DFT results

Ca4In2Te5 (space group R-3m) by r²SCAN -> V/N 32.5 Å3/atom
Mn₂ScGe₂ (space group I4/mmm) by r²SCAN -> V/N 16.6 Å3/atom
aluminum(III) oxide (space group Pbam) by r²SCAN -> V/N 12.0 Å3/atom; vs experimental value: Al2O3 (R-3c): volume = 8.47 Å³/atom (diffraction)
Sb₄Se₅S (space group P2₁) by r2SCAN+rVV10 -> V/N 28.4 Å3/atom